Calculated properties

Q: What does r2SCAN+U give for tetragonal Na<sub>2</sub>BiNi<sub>2</sub>V<sub>3</sub>O<sub>12</sub> [#142]?
A: The incompressibility is 109 GPa.

Q: What does r2SCAN+rVV10 give for orthorhombic K<sub>2</sub>MgTe<sub>2</sub> [#36]?
A: The incompressibility is 20 GPa.

Q: What does r2SCAN+rVV10 give for tetragonal TlPb<sub>4</sub>LaSe<sub>6</sub> [#141]?
A: The incompressibility is 47 GPa.

Task: estimate the DFT-r2SCAN result for tetragonal ZnGa<sub>4</sub>N<sub>5</sub> [#82].
Answer: incompressibility 183 GPa

Task: estimate the DFT-r2SCAN result for cubic Ni<sub>2</sub>GaGe [#225].
Answer: incompressibility 165 GPa

Task: estimate the DFT-r2SCAN result for orthorhombic ZrNb<sub>2</sub>Ge<sub>6</sub> [#21].
Answer: incompressibility 143 GPa

Q: What does DFT-PBEsol give for Bi2MoO6 [Pca21]?
A: The incompressibility is 47 GPa.

Q: What does r2SCAN+rVV10 give for zinc blende BePo?
A: The incompressibility is 52 GPa.

Task: estimate the DFT-r2SCAN result for hexagonal BaMn<sub>3</sub> [#194].
Answer: incompressibility 24 GPa

Q: What does DFT-r2SCAN give for rhombohedral Cs<sub>6</sub>ZnTl<sub>6</sub>Ge<sub>6</sub> [#148]?
A: The incompressibility is 9 GPa.

Q: What does r2SCAN+rVV10 give for orthorhombic La<sub>2</sub>ZrS<sub>5</sub> [#62]?
A: The incompressibility is 85 GPa.

Q: What does DFT-r2SCAN give for FePd3 [R-3m]?
A: The incompressibility is 186 GPa.
In the lab, FePd3 (atomically ordered cubic (Cu3Au type), Pm-3m) shows a bulk modulus of 183 GPa (high-pressure powder neutron diffraction).

Q: What does DFT-r2SCAN give for cubic CaSn<sub>3</sub> [#221]?
A: The incompressibility is 50 GPa.

Q: What does DFT-r2SCAN give for tetragonal Pd<sub>4</sub>ZnAl<sub>3</sub> [#139]?
A: The incompressibility is 168 GPa.

Q: What does DFT-r2SCAN give for tetragonal Ca<sub>4</sub>LaIr [#87]?
A: The incompressibility is 23 GPa.

Q: What does DFT-r2SCAN give for cubic K<sub>3</sub>Mo<sub>4</sub>O<sub>12</sub> [#229]?
A: The incompressibility is 215 GPa.

Task: estimate the r2SCAN+rVV10 result for Mg2In4Se3S5 [R3m].
Answer: incompressibility 69 GPa

Q: What does DFT-r2SCAN give for rhombohedral Mg<sub>2</sub>Ti<sub>3</sub>WN<sub>6</sub> [#160]?
A: The incompressibility is 259 GPa.

Task: estimate the DFT-r2SCAN result for triclinic Ca<sub>2</sub>ScTaO<sub>6</sub> [#2].
Answer: incompressibility 162 GPa

Task: estimate the r2SCAN+rVV10 result for β-GeBr<sub>4</sub>.
Answer: incompressibility 8 GPa

Task: estimate the r2SCAN+rVV10 result for ScOBr [Pmmn].
Answer: incompressibility 39 GPa

Task: estimate the DFT-PBEsol result for monoclinic CaHf<sub>3</sub>S<sub>6</sub> [#12].
Answer: incompressibility 53 GPa

Q: What does r2SCAN+rVV10 give for chalcopyrite BeSnN<sub>2</sub>?
A: The incompressibility is 172 GPa.

Q: What does DFT-r2SCAN give for Cu5S2Cl3 [Cm]?
A: The incompressibility is 50 GPa.

Task: estimate the DFT-r2SCAN result for tetragonal MgScZr<sub>2</sub>N<sub>4</sub> [#119].
Answer: incompressibility 224 GPa

Q: What does DFT-r2SCAN give for orthorhombic CoNiB<sub>2</sub> [#38]?
A: The incompressibility is 281 GPa.

Task: estimate the DFT-r2SCAN result for hexagonal AgAl<sub>5</sub> [#194].
Answer: incompressibility 97 GPa

Q: What does DFT-r2SCAN give for rhombohedral La<sub>2</sub>HgThO<sub>6</sub> [#166]?
A: The incompressibility is 120 GPa.

Q: What does DFT-r2SCAN give for rhombohedral Sc<sub>2</sub>ZrNbN<sub>4</sub> [#166]?
A: The incompressibility is 251 GPa.

Q: What does r2SCAN+rVV10 give for NaBaCu2Sb2 [P-3m1]?
A: The incompressibility is 38 GPa.

Q: What does r2SCAN+rVV10 give for orthorhombic Be<sub>2</sub>NOF<sub>5</sub> [#19]?
A: The incompressibility is 28 GPa.

Q: What does DFT-r2SCAN give for cubic ZrOsSb [#216]?
A: The incompressibility is 159 GPa.